First-principles data

According to DFT-r2SCAN, TiSn3S8 (R-3m) has a lattice constant a of 7.371 Å and a lattice constant c of 17.48 Å. According to DFT (LDA), Al2AsSb (R3m, rhombohedral) has a lattice constant a of 4.148 Å and a lattice constant c of 20.38 Å. At the DFT-PBEsol level, a Si_{Al} center (4-fold site) in Al4Ba (I4/mmm, tetragonal) (Si doping level: 2.08%) shows a lattice constant a of 4.518 Å, a lattice constant c of 11.20 Å, a mean distance from the doped site to its 4 nearest neighbours of 2.625 Å and a change in volume per atom of -0.279 %. According to DFT-PBEsol, ZrHf3Si4Se2S2 (Cm, monoclinic) has a lattice constant a of 7.045 Å, a lattice constant b of 7.045 Å and a lattice constant c of 8.965 Å. According to DFT-PBEsol, Na3AuS2 (R-3c) has a lattice constant a of 7.613 Å and a lattice constant c of 16.50 Å. Experimentally, it has a = 7.623, c = 16.672 Å (diffraction). According to DFT-PBEsol, HZO (P21, monoclinic) has a lattice constant a of 5.103 Å, a lattice constant b of 5.187 Å, a lattice constant c of 5.269 Å and a β of the conventional cell of 99.58 °. According to DFT-PBE, a B_{C} center (site 3 of 4) in TaHf6C7 (C2/m, monoclinic) (B doping level: 14.3%) has a lattice constant a of 10.90 Å, a lattice constant b of 3.271 Å, a lattice constant c of 9.864 Å, a mean distance from the doped site to its 6 nearest neighbours of 2.366 Å and a change in volume per atom of 1.476 %. At the DFT-PBEsol level, N substituting for P in Ga3PAs2 (Imm2) (1 in 5) shows a lattice constant a of 3.902 Å, a lattice constant b of 11.72 Å, a lattice constant c of 5.514 Å, a mean distance from the doped site to its 4 nearest neighbours of 2.033 Å and a change in volume per atom of -3.530 %. According to DFT-PBEsol, palladium ditelluride (P-3m1, trigonal) has a lattice constant a of 4.035 Å, a lattice constant c of 5.087 Å, a density of 8.370 g/cm³, a mean distance to the nearest neighbour of 2.697 Å and a shortest distance between two atoms of 2.697 Å. As measured, PdTe2 (P-3m1) has a = 4.04, c = 5.11 Å (hexagonal) and a density of 8.29 g/cm³ (CdI2 type, polycrystal). At the DFT-PBE level, an Al_{Zn} center (site 2 of 2) in Zn3Hg2CdSe6 (Cm, monoclinic) (Al doping level: 16.7%) shows a lattice constant a of 7.338 Å, a lattice constant b of 12.76 Å, a lattice constant c of 7.436 Å, a mean distance from the doped site to its 4 nearest neighbours of 2.479 Å and a change in volume per atom of 1.600 %. At the DFT-PBEsol level, tetragonal Ni2BaP4 shows a lattice constant a of 6.508 Å and a lattice constant c of 5.704 Å. At the DFT-PBE level, a Mn_{Mo} center in MoVO2 (P-3m1, trigonal) (Mn doping level: 25%) shows a lattice constant a of 2.724 Å, a lattice constant c of 5.960 Å and a mean distance from the doped site to its 6 nearest neighbours of 2.264 Å. According to DFT-PBEsol, niobium digermanide (P3212, trigonal) has a lattice constant a of 4.940 Å and a lattice constant c of 6.751 Å. At the DFT-PBE level, a F_{O} center (site 1 of 4) in Ru2TiWO8 (Cmm2, orthorhombic) (F doping level: 12.5%) shows a lattice constant a of 6.667 Å, a lattice constant b of 6.954 Å, a lattice constant c of 5.787 Å, a mean distance from the doped site to its 3 nearest neighbours of 2.196 Å and a change in volume per atom of 2.793 %. According to DFT-PBEsol, a Ge_{P} center (site 1 of 2) in In3P2As (P3m1, trigonal) (Ge doping level: 12.5%) has a lattice constant a of 4.208 Å, a lattice constant c of 10.38 Å, a mean distance from the doped site to its 4 nearest neighbours of 2.594 Å and a change in volume per atom of 0.925 %. At the DFT-PBE level, a Zr_{Hf} center (site 2 of 3) in TiHfN2 (P3m1, trigonal) (substitution level 1/12) shows a lattice constant a of 3.130 Å, a lattice constant c of 15.15 Å, a mean distance from the doped site to its 6 nearest neighbours of 2.271 Å and a change in volume per atom of 0.173 %. At the DFT-PBEsol level, a Zn_{Ga} center (6-fold site) in AlGaO3 (Cm, monoclinic) (substitution level 1/6) shows a lattice constant a of 12.11 Å, a lattice constant b of 2.982 Å, a lattice constant c of 5.724 Å, a mean distance from the doped site to its 6 nearest neighbours of 2.059 Å and a change in volume per atom of 0.557 %. According to DFT-PBEsol, orthorhombic stannous fluoride has a lattice constant a of 4.801 Å, a lattice constant b of 5.232 Å, a lattice constant c of 8.190 Å, a density of 5.060 g/cm³, a mean distance to the nearest neighbour of 2.126 Å and a shortest distance between two atoms of 2.121 Å. Experiment gives SnF2 (P212121) a = 4.989, b = 5.139, c = 8.478 Å (powder, diffraction, on the paper's own axes). Experiment gives SnF2 (monoclinic, C2/c) a density of 4.85 g/cm³. According to DFT-PBEsol, a Si_{Ge} center in alpha-PbO2-type germania (substitution level 1/8) has a lattice constant a of 4.289 Å, a lattice constant b of 5.302 Å, a lattice constant c of 4.750 Å, a mean distance from the doped site to its 6 nearest neighbours of 1.812 Å and a change in volume per atom of -2.178 %. At the rev-vdW-DF2 level, a P_{Se} center in MoSeTe (P-6m2, hexagonal) (-2.4% equibiaxial strain parallel to (0001), P doping level 12.5%) shows a lattice constant a of 3.334 Å, a lattice constant c of 13.46 Å, a mean distance from the doped site to its 3 nearest neighbours of 2.425 Å and a change in volume per atom of -1.824 %. According to DFT-PBE, La2Ni2Ga3Al (Cmmm) has a lattice constant a of 4.239 Å, a lattice constant b of 17.78 Å, a lattice constant c of 4.268 Å, a density of 6.518 g/cm³, a mean distance to the nearest neighbour of 2.646 Å and a shortest distance between two atoms of 2.433 Å. At the DFT-PBEsol level, Au substituting for Ir in hcp Ir (P63/mmc) (1 in 36) shows a lattice constant a of 2.723 Å, a lattice constant c of 4.428 Å, a mean distance from the doped site to its 12 nearest neighbours of 2.757 Å and a change in volume per atom of 0.519 %. According to DFT-PBEsol, SnSi2CGe2 (P3m1, trigonal) ((0001) biaxial strain ε∥ = -2%, ordered-cell indexing) has a lattice constant a of 3.716 Å and a lattice constant c of 9.405 Å. At the DFT-r2SCAN level, a Ba_{Y} center (site 2 of 2) in InScY2N4 (Cm, monoclinic) (Ba doping level: 12.5%) shows a lattice constant a of 11.19 Å, a lattice constant b of 3.373 Å, a lattice constant c of 5.925 Å, a mean distance from the doped site to its 6 nearest neighbours of 2.616 Å and a change in volume per atom of 3.461 %.